First-principles data

Compound; Symmetry; System; Theory; Calculated minimum direct energy gap [eV]; experiment
SrNbNO2(100); I4cm, #108; 8.3 Å film; r²SCAN; 2.228; bulk SrNbNO2 (alloy, I4/mcm): band gap = 1.9 eV (optical absorption edge)
Sr4PbSe5(100); I4/m, #87; 19.6 Å film; HSE06; 2.493; -